- MoPb2 [P6222]: PET-OMAD-S (machine-learned potential) isotropic shear modulus μ (Hill approximation) 39.28 GPa, Young's modulus (Voigt–Reuss–Hill average) 104.3 GPa, elastic modulus C11 138.1 GPa, elastic modulus C12 65.17 GPa, elastic modulus C13 83.84 GPa, elastic modulus C33 190.4 GPa
- Al2NP [P3m1], pressurized to 3 GPa: HSEsol computed Eg (direct) 0.202 eV
- ordered RbCl0.5Br0.5 [P4mm]: rSCAN computed Eg (direct) 4.822 eV
- vacancy-ordered double perovskite cesium hexaiodostannate(IV), +2% strain along [001], no Poisson relaxation: DFT-LDA elastic strain energy 1.029 meV per atom, uniaxial stress σ (positive in tension) 0.420 GPa
- TaNbCrN3 [Imm2]: DFT (PBEsol) magnetic moment 0.4 μB per atom
- B2 YZn, biaxial ε∥ = -1%, (111) plane: DFT (PBE) computed band-gap energy 0.0 eV [expt.: unstrained YZn (Pm-3m): band gap 0 eV (a metal, no gap)]
- ScGaBi2O6 [R3], +1.6% uniaxial strain along [11-20]: DFT (PBE) elastic strain energy 1.133 meV per atom, uniaxial stress σ (positive in tension) 1.895 GPa
- WZr2TaSi4 [Pmmm]: r2SCAN meta-GGA (remark: doubtful: it includes the strain energy of another functional's geometry) E_form -0.2 eV per atom
- W3MoCrN5 [P3m1], ε_[0001] = -0.5%, uniaxial: DFT (PBEsol) unit-cell edge length a 2.827 Å, lattice parameter c 13.95 Å, crystal density 13.23 g/cm³, average nearest-neighbor distance 2.131 Å, shortest W nearest-neighbour distance 2.129 Å, longest W–X distance (X = first-shell neighbor) 2.195 Å
- stannite Cu2HgGeS4 [I-42m], +2.25% biaxial strain in the (001) plane: DFT-LDA average volume per atom 19 A^3/atom [expt.: unstrained Cu2HgGeS4 (I-42m): volume 19.84 Å³/atom (diffraction)]
- HfSnO4 [P-421m]: DFT (PBEsol) E_form -2.7 eV per atom
- Ga3AlO6 [R3], +1.5% uniaxial strain along [0001]: HSE06@PBE computed Eg (direct) 5.105 eV [expt.: Al0.5Ga1.5O3 (alloy, monoclinic beta, C2/m): band gap 5.15 eV (film, XPS energy loss onset)]